NaZr2(PO4)3 (R-3c): calculated and measured properties

Volume
- calculated, DFT-r2SCAN: 14.26 Å³/atom
- calculated, r²SCAN+rVV10: 14.12 Å³/atom
- lab: 14.15 Å³/atom (diffraction)

Density
- calculated, r²SCAN+rVV10: 3.2 g/cm³
- calculated, DFT-r2SCAN: 3.17 g/cm³
- lab: 3.22 g/cm³ (single crystal, X-ray density, X-ray diffraction)